Calculations on La2Pt2Pb in P4/mbm, no. 127 with r2SCAN+rVV10 yield a mean atomic volume of 24.9 Å³ per atom. With r2SCAN meta-GGA, we obtain for ordered Ta0.5Nb0.5BO4 in I-4m2, no. 119 a mean atomic volume of 8.9 Å³ per atom. Calculations on Mg2AgAu4Pb in P63/mmc with r2SCAN meta-GGA yield a mean atomic volume of 19.6 Å³ per atom. With r2SCAN+rVV10, we obtain for ThSnBr6 in P-6, no. 174 a mean atomic volume of 30.2 Å³ per atom. Calculations on LiTlF4 in I4_1/a, no. 88 with r2SCAN meta-GGA yield a mean atomic volume of 11.8 Å³ per atom. Calculations on Ba2OICl in Ima2, no. 46 with r2SCAN+rVV10 yield a mean atomic volume of 32.3 Å³ per atom. Calculations on (PH4)(PO2F2) in Cmme with r2SCAN+rVV10 yield a mean atomic volume of 10.3 Å³ per atom. Measurements on KInS2 (C2/c) find a volume of 27.91 Å³/atom (diffraction). Calculations on KInS2 in P4_12_12, no. 92 with r2SCAN meta-GGA yield a mean atomic volume of 28.4 Å³ per atom. With r2SCAN+U, we obtain for CaNiTc2O6 in R3 a mean atomic volume of 11.2 Å³ per atom. With r2SCAN meta-GGA, we obtain for Fe3OsSb8 in P2/m, no. 10 a mean atomic volume of 21.0 Å³ per atom. As measured, Gd2SnS5 (Pbam) has a volume of 20.85 Å³/atom (293 K, diffraction). Calculations on Gd2SnS5 in Pbam, no. 55 with r2SCAN+rVV10 yield a mean atomic volume of 20.9 Å³ per atom. Measurements on Cs3SbO3 (P213) find a volume of 27.24 Å³/atom (293 K, diffraction). With HSEsol, we obtain for Cs3SbO3 in P213 a mean atomic volume of 26.8 Å³ per atom. Calculations on Nb2AgC in P6_3/mmc, no. 194 with r2SCAN meta-GGA yield a mean atomic volume of 15.2 Å³ per atom. Calculations on Ca3FeSnO6 in R-3c, no. 167 with r2SCAN+U yield a mean atomic volume of 12.8 Å³ per atom. Calculations on NiPdHg4 in P4/mmm with r2SCAN meta-GGA yield a mean atomic volume of 20.9 Å³ per atom. Experiment gives Cs2Cu2TiSe4 (P42/mcm) a volume of 27.08 Å³/atom (153 K, diffraction). Calculations on Cs2Cu2TiSe4 in P4_2/mcm, no. 132 with GGA-PBE yield a mean atomic volume of 28.4 Å³ per atom. Calculations on CaCo2MnO6 in Cmcm, no. 63 with r2SCAN+U yield a mean atomic volume of 11.3 Å³ per atom. With r2SCAN meta-GGA, we obtain for ScMgB in Cmcm, no. 63 a mean atomic volume of 16.7 Å³ per atom. Calculations on CoTcO3 in R3c, no. 161 with r2SCAN meta-GGA yield a mean atomic volume of 10.5 Å³ per atom. Calculations on CsAlVF6 in Imma, no. 74 with GGA-PBE yield a mean atomic volume of 15.5 Å³ per atom. Experiment gives KBrF4 (I4/mcm) a volume of 17.61 Å³/atom (diffraction). With PBE0, we obtain for KBrF4 in P4/mmm a mean atomic volume of 19.9 Å³ per atom. With GGA-PBE, we obtain for Tl3AsO4 in P63mc a mean atomic volume of 22.2 Å³ per atom. Calculations on RbTaSe3 in Cmc2_1, no. 36 with HSEsol yield a mean atomic volume of 28.5 Å³ per atom. Calculations on CaReSiO5 in C2/c, no. 15 with r2SCAN meta-GGA yield a mean atomic volume of 12.0 Å³ per atom. With r2SCAN meta-GGA, we obtain for BaWON2 in Pc, no. 7 a mean atomic volume of 14.4 Å³ per atom. With r2SCAN+rVV10, we obtain for Cs3Al2Cr4F21 in Cmcm a mean atomic volume of 14.8 Å³ per atom. With r2SCANh, we obtain for Na2MgPdH4 in P4/mmm, no. 123 a mean atomic volume of 12.5 Å³ per atom. With r2SCAN+U, we obtain for V3As4O15 in Cm, no. 8 a mean atomic volume of 13.2 Å³ per atom. With r2SCAN meta-GGA, we obtain for Ti3Fe10Si7 in I4/mmm, no. 139 a mean atomic volume of 10.8 Å³ per atom. Calculations on LuHfFe4 in F-43m with r2SCAN meta-GGA yield a mean atomic volume of 15.0 Å³ per atom. Calculations on Ca3C3S in Cm with r2SCAN meta-GGA yield a mean atomic volume of 17.5 Å³ per atom. With r2SCAN meta-GGA, we obtain for Ir2HfSi in Cmcm, no. 63 a mean atomic volume of 15.3 Å³ per atom.